The (101) surface of Li4Al8Nb3VN16 [P21] was studied in r2SCAN, where its surface energy σ equals 1.78 J/m^2.
YSi3O [P-3m1] was studied in r2SCAN+rVV10, where its atomic volume equals 18.3 Å³/atom.
BeZn2O3 [Imm2] was studied in HSE06, where its computed E_gap equals 3.57 eV.
Within G0W0@r2SCAN, ZrSc3N4 [Pm-3m] (remark: a lower bound) is found to have a hot-hole lifetime at 2 eV (G0W0) of 32.9 fs and a G0W0 hole inelastic mean free path at 2 eV of 14.5 nm.
Hf3Te2 [I4/mmm] was studied in rev-vdW-DF2, where its atomic volume equals 24.5 Å³/atom.
MgNi2O4 [I41/amd] (start: HSE06) was studied in spin-polarised G0W0@HSE06, where its energy of the lowest unoccupied d state relative to the CBM (G0W0 on HSE06) equals 0.00 eV.
Within r2SCAN, ScGeTe [P-3m1] is found to have an enthalpy of formation of -0.80 eV per atom.
InSbSeS2 [R-3m] was studied in optB86b-vdW, where its atomic volume equals 24.5 Å³/atom.
CdSr2Sb2 [Cmc21] (temperature: 600, bands: hse06, carriers: holes, doping: 19) was studied in strained cells' levels (r2SCAN, without spin-orbit coupling), where its valence-band deformation potential equals 1.7 eV.
Within HSE06, LaNbO6Te [P-1] is found to have a computed direct gap E_g^dir of 4.98 eV, a computed fundamental gap including spin–orbit effects of 4.91 eV, a ρ of 5.79 g/cc and an energy relative to competing phases of -8 meV atom⁻¹.
TlCl3 [Fddd] was studied in r2SCAN, where its ρ equals 4.33 g/cc, its energy relative to competing phases equals -91 meV atom⁻¹ and its cohesive energy per atom equals 2.37 eV per atom. In experiments on TlCl3 (C2/m), the density is 4.7 g/cm³ (298 K) and the cohesive energy is 209 kcal/mol (298 K).
Within DD-r2SCANH with spin-orbit coupling, CuRbTeS3 [Pbca] is found to have a computed E_gap of 2.18 eV. Experiment gives CuRbTeS3 (P21/c) a band gap of 1.95 eV.
IrInS3 [R-3] was studied in r2SCAN+rVV10, where its atomic volume equals 19.1 Å³/atom.
MoTlO4 [P-3] was studied in r2SCAN, where its G equals 11 GPa and its modulus of elasticity in tension equals 25 GPa.
The (102) surface of HgBe3Te4 [I-42m] was studied in r2SCAN+rVV10, where its ionisation energy equals 5.50 eV.
Within GW (G0W0@r2SCAN), Sc2PbO4 [Pnma] (start: r²SCAN) is found to have a computed E_gap of 4.01 eV.
Within r2SCAN+U, CoCuO2 [C2/m] is found to have an atomic volume of 9.9 Å³/atom. In experiments on CoCuO2 (R-3m), the volume is 10.05 Å³/atom (diffraction).
Within PBEsol, NiAcGe3 [I4mm] is found to have an atomic volume of 19.2 Å³/atom.
Within r2SCAN+U with independent particles and r2SCAN+U's gap, at long wavelengths, MnSrO3 [Pm-3m] is found to have a long-wavelength birefringence in the independent-particle approximation of 0.001 and a n(0) (IPA) of 2.96.
Within HSE06, MoB2O6 [C2] is found to have an enthalpy of formation of -2.16 eV per atom.
Within r2SCAN+rVV10, the SnInS2(001) surface [P4/mmm] is found to have a vacuum work function of 4.17 eV.
Within r2SCAN+rVV10, ZnSiAs2 [P-42c] (temperature: 300) is found to have a κ_L along the highest-κ direction at 300 K (r2SCAN, BTE) of 21.70 W/m-K, an isotopically pure average lattice thermal conductivity at 300 K (r2SCAN, BTE) of 22.42 W/m-K, a four-phonon scattering fraction for heat-carrying modes at 300 K from the Boltzmann transport equation with r2SCAN of 9.6 %, a mean free path above which phonons carry half of the heat at 300 K (Boltzmann transport, r²SCAN) of 289.3 nm, a phononic thermal conductivity κ_ph parallel to the crystallographic a axis at 300 K from the BTE at the r2SCAN level of 21.70 W/m-K and a κ_lat,b (300 K, BTE, r2SCAN) of 21.70 W/m-K. In the lab, ZnSiAs2 (I-42d) shows a thermal conductivity of 0.14 W/(cm K) (300 K).
NbZr3N4 [R-3m] was studied in r2SCAN, where its ρ equals 7.50 g/cc, its energy relative to competing phases equals 66 meV atom⁻¹ and its Fermi-level density of states equals 0.35 per eV per atom.
Within r2SCAN, Al6Hf5C9 [R-3m] is found to have a G of 172 GPa and a modulus of elasticity in tension of 405 GPa.